PBE0 predicts that HgS in P3_221, No. 154 has a calculated E_g^dir of 3.547 eV. As measured, it has a band gap of 2.0 eV.

DFT-r2SCAN predicts that Ca2BiTaO6 in I4/m, No. 87 has a calculated E_g^dir of 2.751 eV.

SCAN predicts that ordered Ba0.5Sr0.5HfO3 in P4/mmm, No. 123 (uniaxial strain ∥ [001]: -1%) has a calculated E_g^dir of 4.398 eV.

HSE03 predicts that Ba8As4OH2 in I4/mmm has a calculated E_g^dir of 1.040 eV.

PBE0@PBE gives Al4P2AsSb in Pmm2 a calculated E_g^dir of 2.001 eV.

HSE06+D3(BJ) predicts that ZnIn4SiN6 in Cm has a calculated E_g^dir of 1.112 eV.

DFT-PBEsol predicts that ordered Cd0.5Zn0.5WO4 in P2, No. 3 ((010) biaxial strain, ε_∥ = +3%, ε_⊥ = 0) has a calculated E_g^dir of 2.942 eV.

PBE0 gives AlBN2 in Pmm2, No. 25 (under 4.5 GPa) (remark: doubtful: the step to a band edge, which was taken from another method's bands, may not hold here) a calculated E_g^dir of 4.941 eV.